DFT results

Task: estimate the r2SCAN meta-GGA result for Zn incorporated on the Pt sublattice (site 3 of 4) in MoPt9In2 [P4/mmm] (substitution level 1/18).
Answer: lattice parameter a 3.996 Å, c lattice constant 11.89 Å, average distance from the impurity site to the 12 nearest atoms 2.818 Å and per-atom volume change ΔV/V0 -0.311 %

Task: estimate the r2SCAN+D3(BJ) result for Ga incorporated on the Al sublattice (site 2 of 3) in ordered In0.25Al0.75Te [P6_3mc] (substitution level 1/18).
Answer: lattice parameter a 4.130 Å, c lattice constant 34.96 Å, average distance from the impurity site to the 4 nearest atoms 2.651 Å and per-atom volume change ΔV/V0 -0.154 %

Q: What does HSE06 hybrid DFT give for Nb4GaSb2 [I4/mcm]?
A: The calculated E_gap is 0.00 eV.

Q: What does r2SCAN+rVV10 give for a 2D sheet of YHBrI [P-3m1] (thickness of 2 layers)?
A: The valence band maximum below the vacuum level is 6.50 eV.

Task: estimate the HSE06 hybrid DFT result for O incorporated on the N sublattice (next to 3 Sc and 3 Ti) in Sc3Ti5N8 [R-3m] (with 12.5% oxygen).
Answer: DOS within ~0.4 eV of EF 0.292 states/eV per atom

Task: estimate the HSE12s result for a 2D sheet of AsSe2 [C2/m] (thickness of 2 layers).
Answer: calculated minimum direct energy gap 1.931 eV

Task: estimate the HISS result for the (10-10) Fe5Sn surface [P-3m1] (10.6-Å-thick slab) (remark: doubtful: it includes the strain energy of another functional's geometry).
Answer: γ_surf 1.78 J/m2

Q: What does r2SCAN+D3(BJ) give for a 2D sheet of GeBiTe3 [P-31m] (thickness of 2 layers)?
A: The valence band maximum below the vacuum level is 5.23 eV.

Experimentally, RuSi (P213) has a band gap of 0.26 eV (electrical transport).
Q: What does MN12-SX give for FeSi-type ruthenium monosilicide [P2_13]?
A: The calculated max. energy gap near EF is 0.989 eV and the calculated E_LUMO − E_HOMO is 0.989 eV.

Task: estimate the DFT (PBEsol) result for the (001) surface of Au6Ag5Ge [Immm] (12.2 Å film).
Answer: calculated E_gap 0.00 eV

Task: estimate the r2SCAN meta-GGA result for Y incorporated on the La sublattice (site 2 of 2) in La6IrCoPt2 [R3] (substitution level 1/24) (remark: doubtful: two programs disagree under PBEsol).
Answer: c lattice constant 19.91 Å

Q: What does TASK give for CdGa4P4S [Cm]?
A: The calculated max. energy gap near EF is 2.422 eV and the calculated E_LUMO − E_HOMO is 2.422 eV.

Q: What does HSE06 hybrid DFT give for ordered Si0.5Sn0.5 [Pmna]?
A: The DOS within ~0.2 eV of EF is 0.063 states/eV per atom.

Task: estimate the BEEF-vdW result for Ta4Co7Ag [R-3m].
Answer: DOS within ~0.4 eV of EF 1.495 states/eV per atom, spin polarisation of the electronic states near the Fermi level -11.23 % and largest single-site spin moment (m_max) 0.300 Bohr magnetons

Task: estimate the MACE-MPA-0 (machine-learned potential) result for GaAl2P2Sb [Cm].
Answer: cell volume per atom 23.4 Å3/atom

Q: What does DFT-LDA give for the (010) In2AlN2P surface [Imm2] (7.5-Å-thick slab)?
A: The DOS within ~0.2 eV of EF is 0.309 states/eV per atom.